Calculated properties

[PET-MAD-S 1.6+D3(BJ) (machine-learned potential)] ordered Hf₀.₅Zr₀.₅F₄ (C222): lowest optical phonon at the zone centre (negative if imaginary) = 105.3 cm⁻¹
[DFT (PBE)] Li2O3 (C2/m): volume = 9.6 Å³ per atom
[DFT (PBE)] calcium iron germanide (Ca₂Fe₃Ge₂) (Pmma): formation energy = -0.24 eV per atom
[r2SCAN meta-GGA] FePt intermetallic (Pm-3m) (remark: not the ground state): formation energy = -0.18 eV per atom [lab value: FePt (P4/mmm): formation enthalpy -46 kJ/mol (high-temperature direct synthesis calorimetry)]
[r2SCAN meta-GGA] magnesium scandium gallium oxide (MgScGaO₄) (R3m): mean electron effective mass = 0.44 electron masses
[HSE06@PBE] ordered Sn₀.₅Si₀.₅O₂ (Pc), -1% isotropic strain within the (001) plane: calculated smallest direct gap = 4.549 eV
[PET-OMAD-S (machine-learned potential)] CdHgZn6S8 (P3m1): shear modulus (Hill average) = 27.26 GPa, Young's modulus (Hill average) = 72.38 GPa, elastic constant C11 = 105.3 GPa, elastic constant C12 = 53.17 GPa, elastic constant C13 = 44.70 GPa, elastic constant C33 = 136.8 GPa
[PBE+D3(BJ)] ordered GaTe₀.₂₅Se₀.₅S₀.₂₅ (R3m), -1.5% [11-20] uniaxial strain: lattice constant a = 3.810 Å, lattice constant c = 47.65 Å, density = 5.008 g/cm³, mean distance to the nearest neighbour = 2.459 Å, shortest distance from S to its first shell of neighbours = 2.400 Å, longest distance from S to its first shell of neighbours = 2.417 Å
[spline MEAM (force field)] hexagonal diamond Si (P6₃/mmc): volume = 20.1 Å³ per atom [lab value: Si (Fd-3m): volume 20.02 Å³/atom (298 K, diffraction)]
[DFT (PBE)] niobium vanadium arsenide (Nb₃V₃As₂) (R32), +1.6% [11-20] uniaxial strain: mean transverse strain = -0.471 %
[DFT (PBEsol)] PbSnSbF (Amm2) (remark: doubtful: it includes the strain energy of another functional's geometry): formation energy = -0.59 eV per atom
[Tersoff (force field)] SiO2 (Pna21), -1.5% uniaxial strain along [001]: energy relative to the unstrained cell = 1.015 meV/atom, uniaxial stress, positive in tension = -1.366 GPa
[r2SCAN meta-GGA] LiFeSe₂O₈ (C2/m): net magnetic moment = 0.42 μB per atom
[DFT (PBE)] PdCrO2 (R-3m) (remark: not the ground state): net magnetic moment = 0.72 μB per atom
[r2SCAN meta-GGA] copper aluminum boride (CuAl₂B₆) (R-3m): volume = 8.4 Å³ per atom
[DFT (PBEsol)] BaS2 (C2/c), +3% biaxial strain in the (001) plane, other dimensions held: energy relative to the unstrained cell = 12.19 meV/atom, mean in-plane stress, positive in tension = 2.249 GPa
[DFT (PBE)] titanium aluminum oxide (Ti₃AlO₆) (R3) (remark: doubtful: it includes the strain energy of another functional's geometry): formation energy = -2.89 eV per atom
[DFT (PBEsol)] NaSb (P21/c): lattice constant a = 6.700 Å, lattice constant b = 6.328 Å, lattice constant c = 12.34 Å, density = 4.138 g/cm³, mean distance to the nearest neighbour = 3.035 Å, β of the conventional cell = 117.3 ° [lab value: a = 6.8, b = 6.34, c = 12.48 Å (experimental cell quoted from Crystal Structures 1, on the paper's own axes), density 4.03 g/cm³ (X-ray)]
[DFT-LDA] HfSnSSe₃ (P3m1), under biaxial strain of +2% in the (0001) plane, other dimensions fixed: calculated smallest direct gap = 0.966 eV
[MACE-MPA-0 (machine-learned potential)] MgS (P63mc), -1% uniaxial strain along [1-100]: volume = 23.1 Å³ per atom [lab value: unstrained MgS (Fm-3m): volume 17.61 Å³/atom (diffraction)]
[r²SCAN+D3(BJ)] wurtzite CdSe (P6₃mc): volume = 28.5 Å³ per atom [lab value: volume 28.05 Å³/atom (diffraction)]
[RPBE] tungsten ruthenium nitride (WRuN₂) (Pmm2): volume = 11.0 Å³ per atom
[DFT (PBE)] SrCaZrFeO₆ (F-43m): density of states within about 0.2 eV of the Fermi level = 0.358 states/eV per atom, spin polarisation near the Fermi level = -100 %, largest spin moment on one atom = 1.679 μB
[B3LYP] lithium vanadium oxide (Li₃VO₄) (Pnma), +1.5% [001] uniaxial strain: calculated band gap = 5.76 eV [lab value: unstrained Li3VO4 (Pmn21): optical gap 3.87 eV (single crystal, UV-visible transmission edge)]
[PET-OMat-S (machine-learned potential)] ordered Si₀.₅Ge₀.₁₂₅Sn₀.₃₇₅ (P2), +2.25% shear, axes [001] and [010]: energy relative to the unstrained cell = 1.883 meV/atom, shear stress = 0.997 GPa
[PET-MAD-S 1.6+D3(BJ) (machine-learned potential)] RuAsP (Pmn2₁): shear modulus (Hill average) = 123.9 GPa, Young's modulus (Hill average) = 292.2 GPa, Poisson's ratio (Hill average) = 0.179, longitudinal speed of sound in a polycrystal = 6.545 km/s, transverse speed of sound in a polycrystal = 4.093 km/s, elastic Debye temperature = 538.5 K
[DFT (PBE)] Sc9W4Co (P63/mmc): formation energy = 0.05 eV per atom
[DFT (PBEsol)] InGa2AlSb4 (Cm), at 4.5 GPa: longest distance from In to its first shell of neighbours = 2.739 Å, change in volume = -7.361 %
[WC] CoAl3 (Pm-3m), +2.4% uniaxial strain along [111], other dimensions held: density of states within about 0.2 eV of the Fermi level = 0.388 states/eV per atom, mean Fermi velocity = 5.418 10⁵ m/s
[DFT (PBEsol)] vanadium chromium silicide (VCrSi₂) (P2₁): calculated band gap = 0.00 eV
[DFT-LDA] Fe3CuZn4 (Im-3m) (remark: not the ground state): density of states within about 0.4 eV of the Fermi level = 1.159 states/eV per atom, largest spin moment on one atom = 2.244 μB
[DFT (PBEsol)] vacancy-ordered double perovskite Rb₂PtI₆, under biaxial strain of +3% in the (001) plane, other dimensions fixed: energy relative to the unstrained cell = 4.989 meV/atom, mean in-plane stress, positive in tension = 0.636 GPa